DFT results

Task: estimate the r²SCAN+rVV10 result for GaAlAs2O8 in P-1, No. 2.
Answer: volume per atom 9.2 Å³/atom

Task: estimate the r²SCAN+rVV10 result for RbSeS in P-1.
Answer: total magnetic moment per atom 0.00 μB per atom

Task: estimate the r²SCAN+rVV10 result for Ac9Sb4As2N3 in Pnma, No. 62.
Answer: heat of formation -1.50 eV per atom

Task: estimate the RPBE result for PrNi5(0001) surface in P6/mmm, No. 191.
Answer: RPBE-calculated carbon adsorption energy ΔE_C* 1.91 eV, RPBE-calculated oxygen adsorption energy ΔE_O* -0.81 eV and RPBE adsorption energy difference E_ads(C) − E_ads(O) 2.72 eV

Task: estimate the r2SCAN result for Pb2Ti3O8 in C2/m, No. 12.
Answer: Wulff-averaged surface energy 0.27 J/m², percentage area of the main crystallographic form in the equilibrium habit 63 %, flatness of the Wulff polyhedron 4.01, elongation of the equilibrium crystal shape 1.05, Wadell sphericity of the Wulff polyhedron 0.62 and formation energy of a 5 nm nanoparticle -2.657 eV per atom

Task: estimate the r²SCAN+U+rVV10 result for K2WMo2O10 in P2_12_12_1, No. 19.
Answer: total magnetic moment per atom 0.00 μB per atom

Task: estimate the SCAN result for InIr2O6 in Cmmm, No. 65.
Answer: calculated E_gap 0.00 eV

Task: estimate the band alignment (HSE06, as a correction to r²SCAN) result for La2MgIrO6(111) surface in P2_1/c, No. 14 (remark: about 1.7 eV less on a face of like energy).
Answer: Ev(GaAs) − Ev at the HSE06 level 0.28 eV

Task: estimate the r2SCAN result for Gd8V7O24 in P-1.
Answer: modulus of elasticity in tension 214 GPa

Q: What does r2SCAN give for Ba4Ta2O9 in P321, No. 150?
A: The bulk modulus B is 81 GPa.

Q: What does r2SCAN give for NaLi6Pb8Cl24(01-1) surface in P-1, No. 2?
A: The E_surf is 0.19 J/m².

Task: estimate the r2SCAN result for ordered In1.5Ga0.5S3(001) surface in I4_1/amd, No. 141.
Answer: valence band maximum below the vacuum level 6.08 eV

Q: What does r2SCAN give for the (110) surface of Sr2MgMoO6 in I4/m?
A: The E_surf is 1.24 J/m².

Q: What does r2SCAN give for CaZr3C2N2 in R-3m?
A: The density is 5.75 g/cm^3, the formation energy with respect to competing phases is 22 meV/atom, the crystal binding energy relative to isolated atoms is 6.86 eV per atom and the DOS at the Fermi level is 0.09 per eV per atom.

Q: What does r²SCAN+rVV10 give for K2Sn2O3 in P4_2/nnm, No. 134?
A: The volume per atom is 20.7 Å³/atom.
In the lab, K2Sn2O3 (R-3m) shows a volume of 21.28 Å³/atom (diffraction).

Q: What does r2SCAN give for Na5Nd4Au(BO3)6 in Cm, No. 8?
A: The volume per atom is 12.2 Å³/atom.

Task: estimate the r2SCAN result for TiBeGe(10-11) surface in P6_3/mmc, No. 194.
Answer: work function φ 3.90 eV

Q: What does HSE06+D3 give for Zn2GaS3I in Pnma, No. 62?
A: The calculated smallest direct band-gap energy Eg,dir is 2.92 eV, the calculated E_gap with SO coupling is 2.81 eV, the density is 4.42 g/cm^3 and the formation energy with respect to competing phases is 92 meV/atom.

Task: estimate the r2SCAN result for ordered Mg0.3Zn0.7F2 in Cmmm, No. 65.
Answer: density 4.45 g/cm^3, formation energy with respect to competing phases 1 meV/atom and crystal binding energy relative to isolated atoms 4.06 eV per atom

Q: What does r²SCAN+rVV10 give for kesterite Cu2CdGeS4 in I-4, No. 82?
A: The total magnetic moment per atom is 0.00 μB per atom.

Q: What does r2SCAN give for Pt2AuAl in Pmma, No. 51?
A: The heat of formation is -0.65 eV per atom.

Q: What does r2SCAN give for Ni12ZnSb3 in P4/mmm, No. 123?
A: The heat of formation is -0.11 eV per atom.

Task: estimate the r2SCAN result for Ba2ZnS3(013) surface in Pnma, No. 62.
Answer: E_surf 0.39 J/m²

Q: What does HSE06 give for Al2SeO6 in P4_2/mnm, No. 136?
A: The calculated E_gap is 3.77 eV.